Calculated properties

With MS2, we obtain for monoclinic cesium dihydrogen phosphate (P21/m) a volume of 14.8 Å³/atom. When it is measured, the volume is 14.67 Å³/atom (diffraction).
Calculations on CoGa3 (P42/mnm) with revTPSS yield a volume of 15.0 Å³/atom. When it is measured, the volume is 15.60 Å³/atom (diffraction).
Calculations on CoTiO3 (cobalt(II) titanate) (R-3) with DFT-r2SCAN yield a volume of 10.2 Å³/atom. Experiment gives CoTiO3 (R-3) a volume of 10.31 Å³/atom (diffraction).
Calculations on D022 tantalum trialuminide with DFT-PBEsol yield a volume of 15.6 Å³/atom. In experiments on TaAl3 (I4/mmm), the volume is 15.75 Å³/atom (293 K, diffraction).